Cs2TlCl5 (Pnma): calculated and measured properties

Volume
- calculated, r2SCAN+rVV10: 32 Å³/atom
- experiment: 32.49 Å³/atom (diffraction)